orthorhombic In2 Mo1 O6 [Pbcn, orthorhombic]
functional: r²SCAN+rVV10
shear modulus of elasticity: 58.7 GPa
modulus of elasticity: 158 GPa

hexagonal FeInO3 [P63/mmc]
functional: r²SCAN+U+rVV10
shear modulus of elasticity: 75 GPa
modulus of elasticity: 198 GPa

hexagonal Cr1 Tb6 Te2 [P-62m, hexagonal]
functional: r2SCAN meta-GGA
shear modulus of elasticity: 29 GPa
modulus of elasticity: 75 GPa

monoclinic O5 Sn1 V2 [C2/c, monoclinic]
functional: r²SCAN+U
shear modulus of elasticity: 90 GPa
modulus of elasticity: 233 GPa

Nb5Co3 [Im-3m]
functional: DFT (PBEsol)
shear modulus of elasticity: 70 GPa
modulus of elasticity: 189 GPa

triclinic Bi2 Mg1 O8 Pb1 [P-1, triclinic]
functional: r2SCAN meta-GGA
shear modulus of elasticity: 65 GPa
modulus of elasticity: 168 GPa

hexagonal Rb1 Sb1 Zn1 [P6_3/mmc, hexagonal]
functional: r²SCAN+rVV10
shear modulus of elasticity: 21 GPa
modulus of elasticity: 51 GPa

monoclinic vanadium sesquioxide [C2/c, monoclinic]
functional: r²SCAN+U
shear modulus of elasticity: 98 GPa
modulus of elasticity: 255 GPa
observed: V2O3 (α-Al2O3 type (trigonal), R-3c): shear modulus = 80.18 GPa (single crystal, 273 K, Hill average, ultrasonic pulse)

hexagonal Be1 Mn3 Nb3 Si2 [P-62m, hexagonal]
functional: r2SCAN meta-GGA
shear modulus of elasticity: 114 GPa
modulus of elasticity: 276 GPa

cubic Mn2 Si1 Ti1 [Fm-3m, cubic]
functional: r2SCAN meta-GGA
shear modulus of elasticity: 105 GPa
modulus of elasticity: 270 GPa

orthorhombic Mn1 Na4 O4 [Fmm2, orthorhombic]
functional: r²SCAN+U
shear modulus of elasticity: 17 GPa
modulus of elasticity: 46 GPa

rhombohedral B6 Co2 F3 N1 O12 [R-3, rhombohedral]
functional: r²SCAN+U+rVV10
shear modulus of elasticity: 57 GPa
modulus of elasticity: 142 GPa

rhombohedral Fe3 Ru1 Sc1 Zr1 [R3m, rhombohedral]
functional: DFT (PBEsol)
shear modulus of elasticity: 63 GPa
modulus of elasticity: 168 GPa

rhombohedral Al1 Nb2 Ti1 [R-3m, rhombohedral]
functional: r2SCAN meta-GGA
shear modulus of elasticity: 42.6 GPa
modulus of elasticity: 117 GPa

Fr2SbH [Pnma]
functional: r²SCAN+rVV10
shear modulus of elasticity: 4 GPa
modulus of elasticity: 11 GPa

orthorhombic O8 Pb5 Sn1 [P2_12_12, orthorhombic]
functional: r²SCAN+rVV10
shear modulus of elasticity: 16 GPa
modulus of elasticity: 42 GPa

triclinic Mn3 O12 Si4 [P-1, triclinic]
functional: r²SCAN+U+rVV10
shear modulus of elasticity: 37.7 GPa
modulus of elasticity: 97.2 GPa

trigonal Al11 Ni12 Si1 [P3, trigonal]
functional: r2SCAN meta-GGA
shear modulus of elasticity: 99 GPa
modulus of elasticity: 249 GPa

TiVSn [P63/mcm]
functional: r2SCAN meta-GGA
shear modulus of elasticity: 56 GPa
modulus of elasticity: 140 GPa

hexagonal Al1 C2 F2 O1 Sc3 [P6_3mc, hexagonal]
functional: r2SCAN meta-GGA
shear modulus of elasticity: 79 GPa
modulus of elasticity: 193 GPa

tetragonal Bi2 O6 Zn1 [P4_2/mnm, tetragonal]
functional: r2SCAN meta-GGA
shear modulus of elasticity: 60 GPa
modulus of elasticity: 159 GPa

rhombohedral cupric oxide [R-3c, rhombohedral]
functional: r²SCAN+U
shear modulus of elasticity: 36 GPa
modulus of elasticity: 99 GPa
observed: CuO (C2/c): shear modulus = 47 GPa (polycrystal, measured elastic data extrapolated to full density), Young's modulus = 125 GPa (polycrystal, measured elastic data extrapolated to full density)

orthorhombic Au2 Cu1 Y1 [Pmmn, orthorhombic]
functional: r²SCAN+rVV10
shear modulus of elasticity: 20 GPa
modulus of elasticity: 56 GPa

orthorhombic Bi1 Ca2 In5 [Pbam, orthorhombic]
functional: r2SCAN meta-GGA
shear modulus of elasticity: 16 GPa
modulus of elasticity: 42 GPa